Computed values

rSCAN run on CdMgSSe [R3m, #160] (remark: doubtful: it includes the strain energy of another functional's geometry) finished: formation energy per atom = -1.2 eV per atom
DFT-PBE run on HgSeSnTe, two-dimensional crystal (remark: doubtful) finished: CBM depth below vacuum = 3.8 eV
DFT-PBE run on Hg2SSe [P3m1] (remark: without LO-TO splitting) finished: maximum zone-center phonon frequency (no LO-TO splitting) = 225 1/cm
LAK run on AgCoO2 [P4/mmm, #123] (remark: not the ground state) finished: density of states within about 0.2 eV of the Fermi energy = 0.402 states/eV per atom, ⟨vF⟩ = 4.660 10⁵ m/s, spin polarization near the Fermi level = -30.75 %, largest local spin magnetic moment μ_spin = 2.707 μB
DFT-PBE run on Ag2Au5 [R-3m, #166], +1.5% biaxial (0001) strain at constant perpendicular cell length finished: density of states within about 0.2 eV of the Fermi energy = 0.293 states/eV per atom, E(ε) − E(0) = 6.857 meV/atom, mean in-plane stress σ∥ (positive = tensile) = 3.918 GPa
PET-OMat-S (machine-learned potential) run on Co2Cu2Ni [P3m1, #156], uniaxial strain ∥ [0001]: +1.5% finished: E(ε) − E(0) = 1.971 meV/atom, uniaxial stress (tension positive) = 3.742 GPa
SevenNet-0 (machine-learned potential) run on CsFeS2 [Immm, #71] finished: volume = 29 Å³ per atom; vs measured: volume = 28.79 Å³/atom (diffraction)
r2SCAN+rVV10 run on S3SeWZr [P3m1, #156] finished: density of states within about 0.2 eV of the Fermi energy = 0.213 states/eV per atom